DFT results

Zn4Te3S in P-43m
functional: r²SCAN
calculated E_gap: 1.53 eV

olivine-type magnesium thioaluminate
functional: HSE06
calculated E_gap: 4.05 eV
lab value: optical gap 4.33 eV (at 13 K, by optical absorption, on a single crystal)

HgCdSeS in Cc
functional: HSE06
calculated E_gap: 0.92 eV

KNa2GdI6 in C2
functional: HSE06
calculated E_gap: 4.14 eV

HgZnGeS4 in I-4
functional: HSE06
calculated E_gap: 2.46 eV

HfSn15H64 in P1
functional: HSE06
calculated E_gap: 4.68 eV

Mg3TeSe2 in Cc
functional: HSE06
calculated E_gap: 3.20 eV

Nb5S8 in P312
functional: r2SCAN+rVV10
calculated E_gap: 0.00 eV